Calculated properties

1. Y3Mg2Cu3 (P63/mcm, No. 193): DFT-r2SCAN shear modulus 25 GPa, Young's modulus 65 GPa
2. Zr3Ni3Sb4 (I-43d, No. 220): DFT-PBEsol density 8.50 g/cm³, energy above competing phases -31 meV/atom
3. SnSb2Te3 (P3m1): DFT-r2SCAN magnetic moment 0.00 μB per atom
4. Fe2Rh5Ge (P4/mmm): DFT-r2SCAN magnetic moment 0.93 μB per atom
5. SrAg4Sb2 (R-3m): rev-vdW-DF2 magnetic moment 0.00 μB per atom
6. TlCu2TaS4 (Ama2, No. 40): r²SCAN+rVV10 formation energy -0.74 eV per atom
7. Ta2S (P4/nmm, No. 129): vdW-DF3-opt2 magnetic moment 0.00 μB per atom
8. Ta3Ga2 (P4/mbm, No. 127): the Boltzmann equation for a metal (r²SCAN, scaled by Ziman's formula, with PBEsol's spin-orbit correction) phonon-limited resistivity at 77 K by Ziman's formula in r2SCAN, with any correction for spin-orbit coupling 3.13 μΩ cm
9. ZnNi3B4O10 (P1, No. 1): r²SCAN+U (remark: without LO-TO splitting) highest zone-center phonon 1474 cm⁻¹
10. Y2MgGa2 (P4/mbm): DFT-r2SCAN shear modulus 45 GPa, Young's modulus 111 GPa
11. SrSiO3 (P-1): Boltzmann equation in r²SCAN share of the lattice thermal conductivity that is tunnelling between modes at 300 K by the Boltzmann equation in r2SCAN 12.87 %, ratio of the lattice thermal conductivity in r2SCAN at 300 K in the best direction to that in the worst 1.71, lattice thermal conductivity in r2SCAN at 300 K in the worst direction 1.84 W/(m K), mean width of the phonons, as a share of their frequency, in r2SCAN at 300 K 2.2 %, mean lattice thermal conductivity at 300 K by the Boltzmann equation in r2SCAN 2.43 W/(m K)
12. Mg3Te2Se (Cc, No. 9): an independent-particle absorption spectrum (r²SCAN, shifted to G0W0's gap) Abbe number 19.7, photon energy at which absorption reaches 1 per μm 4.12 eV, long-wave birefringence by independent particles 0.003, spread of the onset of absorption between polarisations 0.12 eV, long-wave refractive index by independent particles 2.12, electronic permittivity by independent particles 4.49
13. (C5H5NBr)(BF4) (C2/c, No. 15): phonons at Γ and the response to a field (r²SCAN) static permittivity, as AMSET was given it 3.9, polar phonon's effective energy 19 meV
14. Gd2ZrO5 (P21/c, No. 14): DFT-r2SCAN shear modulus 73 GPa, Young's modulus 190 GPa
15. CaPdSi (P21/c, No. 14): DFT-r2SCAN bulk modulus 67 GPa
16. Ag2In2TeSe3 (C2, No. 5): r²SCAN+rVV10 formation energy -0.45 eV per atom
17. CdSnGeSbP (P1, No. 1): DFT-HSE06 calculated least direct gap 0.32 eV, density 5.79 g/cm³, energy above competing phases 144 meV/atom
18. copper chromite (I41/amd, No. 141), start: HSE06: DFT (HSE06) band gap of the HSE06 run from which G0W0 starts 2.12 eV
19. (1 1 -1) Rb2Cd2Si2O7 surface (C2/c, No. 15): r²SCAN+rVV10 ionization energy 4.68 eV
20. Bi24Ta2O41 (P222): DFT-r2SCAN density 9.05 g/cm³, energy above competing phases 27 meV/atom, cohesive energy 4.26 eV/atom
21. SrTa2O6 (C2/c): r²SCAN+rVV10 formation energy -3.25 eV per atom
22. chalcopyrite silver aluminum sulfide: B3LYP volume 22.3 Å³ per atom; vs experimental value: volume 20.80 Å³/atom (diffraction)
23. MnNi2 (Cmmm, No. 65): DFT-r2SCAN (remark: the magnetic order is undecided) largest atomic moment 3.55 μB, magnetisation 1.65 T, size of the spin polarisation at Fermi level 47 %, lead of parallel spins over the best other order 3 meV per magnetic atom
24. kesterite copper magnesium tin selenide: r²SCANh calculated least direct gap 0.94 eV, calculated band gap with spin-orbit coupling 0.90 eV, density 5.08 g/cm³, energy above competing phases 3 meV/atom; vs experimental value: Cu2MgSnSe4 (tetragonal, I-42m): density 5.197 g/cm³ (polycrystal, calculated from X-ray cell)